Within optB88-vdW, ZrRu4Zn2Ge (P4/mmm, #123) is found to have an average DOS within approximately ±0.2 eV of the Fermi level of 0.988 states/eV per atom.
Within mBEEF, LiTiZnGa (Pmmm, #47) (same cell size and shape as MgTiZnGa) is found to have an average DOS within approximately ±0.2 eV of the Fermi level of 0.572 states/eV per atom and a mean Fermi speed of 3.870 10⁵ m/s.
B2Al3N3P2 (R3m, #160) was studied in DFT (r2SCAN), where its average DOS within approximately ±0.2 eV of the Fermi level equals 0.097 states/eV per atom.
NbO (niobium monoxide) (R-3m, #166) (same cell size and shape as VO) was studied in WC, where its average DOS within approximately ±0.2 eV of the Fermi level equals 0.368 states/eV per atom and its mean Fermi speed equals 8.934 10⁵ m/s.
Within DFT-PBEsol, ordered Hf0.5Zr0.5Se1.5Te0.5 (P3m1, #156) ([1-100] axis strained by -2.25%, remaining dimensions unchanged) is found to have an average DOS within approximately ±0.2 eV of the Fermi level of 0.197 states/eV per atom.
Within WC, Nb3Co (Pm-3n, #223) is found to have an average DOS within approximately ±0.2 eV of the Fermi level of 0.872 states/eV per atom.
tetragonal Fe2B (I4/mcm) (at 16 GPa) was studied in HSE03, where its average DOS within approximately ±0.2 eV of the Fermi level equals 0.259 states/eV per atom, its spin polarization ratio near the Fermi energy equals -15.45 % and its largest atomic spin magnetic moment equals 2.733 μ_B. Experimentally, Fe2B (tetragonal CuAl2-type, I4/mcm) at ambient pressure has an ordered moment of 1.9 μB (for Fe).
Within OFR2, Hf3TaO (Pm-3m) is found to have an average DOS within approximately ±0.2 eV of the Fermi level of 0.478 states/eV per atom.